First-principles data

Calculations on Sc2SbTe [R-3m, rhombohedral] with DFT (r2SCAN) yield a mean atomic volume of 25.6 Å³/atom. Calculations on Si2(CN2)N2 [Aea2] with hybrid DFT (HSE06) yield a mean atomic volume of 13.2 Å³/atom. With DFT (r2SCAN), we obtain for KGdO2 [R-3m, rhombohedral] a mean atomic volume of 16.6 Å³/atom. With r²SCAN+rVV10, we obtain for MgPt2Ge [Pnma, orthorhombic] a mean atomic volume of 16.4 Å³/atom. Calculations on CaGa2S4 [P21/c, monoclinic] with hybrid DFT (HSE06) yield a mean atomic volume of 23.0 Å³/atom. In the lab, it shows a volume of 22.55 Å³/atom (270 K, diffraction). Calculations on IrGe [Pnma, orthorhombic] with r²SCAN+rVV10 yield a mean atomic volume of 15.4 Å³/atom. In the lab, it shows a volume of 15.37 Å³/atom (diffraction). With DFT (r2SCAN), we obtain for BaCrN2 [P4/nmm, tetragonal] a mean atomic volume of 15.0 Å³/atom. Calculations on DyFe2SiC [Cmcm] with DFT (r2SCAN) yield a mean atomic volume of 13.5 Å³/atom. Calculations on Sc3AlB4 [Pmmm, orthorhombic] with DFT (r2SCAN) yield a mean atomic volume of 12.2 Å³/atom. With DFT (r2SCAN), we obtain for W4Mo5 [I4/mmm, tetragonal] a mean atomic volume of 15.8 Å³/atom. With DFT (r2SCAN), we obtain for Ho2ZnSb4 [P-4m2, tetragonal] a mean atomic volume of 26.0 Å³/atom. Calculations on Ag2MnGeTe4 [I-42m, tetragonal] with DFT (r2SCAN) yield a mean atomic volume of 31.4 Å³/atom. Calculations on PbCuAsO4 [P-1] with HSEsol yield a mean atomic volume of 15.4 Å³/atom. Calculations on FeAl [P4/mmm, tetragonal] with DFT (r2SCAN) yield a mean atomic volume of 12.6 Å³/atom. In the lab, FeAl (Pm-3m) shows a volume of 12.32 Å³/atom (diffraction). With DFT (r2SCAN), we obtain for Ba3Pb2BiO9 [P-1, triclinic] a mean atomic volume of 16.0 Å³/atom. Calculations on CaDyScSe4 [P2/m] with DFT (r2SCAN) yield a mean atomic volume of 27.3 Å³/atom. Calculations on Ca4Au3Sb [I4/mmm, tetragonal] with r²SCAN+rVV10 yield a mean atomic volume of 24.3 Å³/atom. With DFT (r2SCAN), we obtain for CuMg2GaSe4 [I-4, tetragonal] a mean atomic volume of 23.9 Å³/atom. Calculations on NaBiTe2 [I41/amd, tetragonal] with r²SCAN+rVV10 yield a mean atomic volume of 31.8 Å³/atom. Calculations on HfFe6Ga6 [Immm, orthorhombic] with DFT (r2SCAN) yield a mean atomic volume of 13.8 Å³/atom. Calculations on SrPd4Al8 [I4/mmm, tetragonal] with r²SCAN+rVV10 yield a mean atomic volume of 16.4 Å³/atom. With DFT (r2SCAN), we obtain for MgGa2 [Pbam, orthorhombic] a mean atomic volume of 18.5 Å³/atom. In experiments on MgGa2 (P63/mmc), the volume is 19.01 Å³/atom (diffraction). With r²SCAN+U, we obtain for RaCu2O3 [Cmmm, orthorhombic] a mean atomic volume of 15.9 Å³/atom. With DFT (r2SCAN), we obtain for VW7 [R-3m, rhombohedral] a mean atomic volume of 15.6 Å³/atom.